First-principles data

Calculations on PtAu (P-6m2) with RPBE yield a bulk modulus of 179 GPa.
With DFT (r2SCAN), we obtain for simple cubic antimony a mean Fermi velocity of 16.61 10⁵ m/s.
Calculations on V2TaNbO8 (Immm) (no spin) with DFT (r2SCAN) (remark: doubtful: it includes the strain energy of another functional's geometry) yield an energy relative to the ferromagnetic start of 829.4 meV per V atom.
Calculations on ordered Sn0.5Ge0.5 (No. 166) (-1.5% isotropic strain within the (11-20) plane) with GFN1-xTB (tight binding) yield a volume of 28.3 Å³ per atom.
With DFT (r2SCAN), we obtain for HfWTi2O8 (No. 65) (uniaxial ε_[100] = -3%, ε⊥ = 0) a density of states within about 0.4 eV of the Fermi level of 0.301 states/eV per atom, a spin polarisation near the Fermi level of 68.71 %, a largest spin moment on one atom of 0.557 μB, an energy relative to the unstrained cell of 17.79 meV/atom and a uniaxial stress, positive in tension of -17.64 GPa.
Calculations on GaGe (No. 194) (in the SnGe lattice) with PBE+SOC yield a density of states within about 0.2 eV of the Fermi level of 0.612 states/eV per atom and a mean Fermi velocity of 9.036 10⁵ m/s.
Calculations on an ultrathin sheet of Ge4P2BrCl (+6% in-plane uniaxial strain perpendicular to the shortest lattice vector) with DFT (PBEsol) (remark: doubtful) yield an ionization potential of 5.41 eV.
Calculations on CsKMgSe2 (No. 115) (in the CsKMgTe2 lattice) with DFT (PBEsol) (remark: doubtful) yield a mean electronic relative permittivity of 4.575 and a long-wavelength refractive index (mean over directions) of 2.139.
With DFT (PBEsol), we obtain for HfZr3Nb2N6 (No. 156) (+1% isotropic strain within the (0001) plane) a density of states within about 0.4 eV of the Fermi level of 0.375 states/eV per atom and a mean in-plane stress, positive in tension of 4.589 GPa.
With MACE-MPA-0 (machine-learned potential), we obtain for monoclinic AlNbO4 (C2/m) (+2.4% uniaxial strain along [100]) an energy relative to the unstrained cell of 3.805 meV/atom and a uniaxial stress, positive in tension of 4.068 GPa.
Calculations on TiNbN2 (No. 12) with DFT (PBEsol) yield a density of states within about 0.4 eV of the Fermi level of 0.428 states/eV per atom.
With DFT (PBEsol), we obtain for cupric sulfide (CuS) (No. 225) a volume of 13.9 Å³ per atom. Measurements on CuS (P63/mmc) find a volume of 17.04 Å³/atom (diffraction).
With DFT (r2SCAN), we obtain for an ultrathin sheet of ferrous selenide (FeSe) (remark: doubtful) a work function of 4.53 eV.
With PBE+D3(BJ), we obtain for cubic indium(III) phosphide (No. 216) a computed band gap of 0.64 eV. Experiment gives it a band gap of 1.35 eV (sphalerite, at Γ).
Calculations on ZrO2 (Pca21) (+3% uniaxial strain along [010], other dimensions held) with DFT (LDA) yield a computed band gap of 3.64 eV. Measurements on unstrained ZrO2 (phase not stated) find a band gap of 5.7 eV (approximate).
With DFT (r2SCAN), we obtain for Ag3In2Sn (No. 123) (uniaxial strain ∥ [100]: +0.75%) a lattice constant c of 12.90 Å, a density of 8.890 g/cm³, a mean distance to the nearest neighbour of 3.049 Å, a shortest distance from Ag to its first shell of neighbours of 3.037 Å, a longest distance from Ag to its first shell of neighbours of 3.157 Å and a mean transverse strain of -0.309 %.
With GLLB-SC, we obtain for MgCdTi2O6 (No. 146) a computed smallest direct gap of 5.443 eV.
Calculations on rock-salt silicon carbide (No. 225) (uniaxial strain ∥ [111]: +2.4%) with DFT (PBE) yield a lattice constant a of 4.089 Å, a density of 3.898 g/cm³, a mean distance to the nearest neighbour of 2.044 Å, a shortest distance from Si to its first shell of neighbours of 2.044 Å, a longest distance from Si to its first shell of neighbours of 2.044 Å and a mean transverse strain of -0.040 %. Experiment gives unstrained SiC (α, P63mc) a density of 3.2 g/cm³ (ceramic, sintered).
Calculations on NaBe3CoF9 (No. 9) with PBE+U yield a net magnetic moment of 0.21 μB per atom.
With rigid-ion Morse (force field), we obtain for MgZnGe2O6 (R3) (-2.4% uniaxial strain along [11-20], other dimensions held) an energy relative to the unstrained cell of 6.953 meV/atom and a uniaxial stress, positive in tension of -9.708 GPa.
Calculations on TlGe3VO9 (No. 188) with DFT (r2SCAN) yield a largest spin moment on one atom of 0.000 μB.
Calculations on an ultrathin sheet of Hf2ZrTiN4Br4 with hybrid DFT (HSE06) yield a computed smallest direct gap of 2.519 eV.
With HSE06@PBE, we obtain for stannic chloride (SnCl4) (No. 13) (+1.6% isotropic strain within the (001) plane) a computed smallest direct gap of 3.777 eV.
With RPBE, we obtain for ZrMoS4 (P-6m2) (-1.5% uniaxial strain along [11-20]) a computed band gap of 0.00 eV.
Calculations on strontium titanium oxide (SrTiO3) (No. 38) (uniaxial strain ∥ [100]: +0.8%) with DFT (PBEsol) (remark: doubtful: the cell may not be fully relaxed) yield a mean electronic relative permittivity of 6.283. In the lab, unstrained SrTiO3 (perovskite, Pm-3m) shows an electronic permittivity of 5.2.
Calculations on an ultrathin sheet of GeGa2Te4 with DFT (PBE) yield a density of states within about 0.2 eV of the Fermi level of 0.252 states/eV per atom.
Calculations on In4PAs3 (Pmm2) (+3.6% biaxial strain in the (001) plane, other dimensions held) with LAK (remark: doubtful: the gap is so narrow that the bands may be crossed or inverted) yield a computed smallest direct gap of 0.033 eV.
With WC, we obtain for Ta4Ru2C3N3 (No. 189) (remark: doubtful) a density of states within about 0.4 eV of the Fermi level of 0.548 states/eV per atom.
Calculations on SbFeO3 (No. 161) ((0001)-layered antiferromagnetic order) with PBE+U yield a net magnetic moment of 0.00 μB per atom.
With revPBE+D3(BJ), we obtain for SrAl4 (I4/mmm) (-3% uniaxial strain along [001]) a density of states within about 0.2 eV of the Fermi level of 0.244 states/eV per atom, an energy relative to the unstrained cell of 7.441 meV/atom and a uniaxial stress, positive in tension of -3.699 GPa.
Calculations on Mn6RuPtC2 (P4/mmm) with SevenNet-l3i5 (machine-learned potential) yield a shear modulus (Hill average) of 49.54 GPa, a Young's modulus (Hill average) of 136.1 GPa, an elastic constant C11 of 255.5 GPa, an elastic constant C12 of 137.3 GPa, an elastic constant C13 of 143.9 GPa and an elastic constant C33 of 247.9 GPa.
With PBE+U, we obtain for Li2Sr3V4O13 (No. 139) a largest spin moment on one atom of 0.860 μB.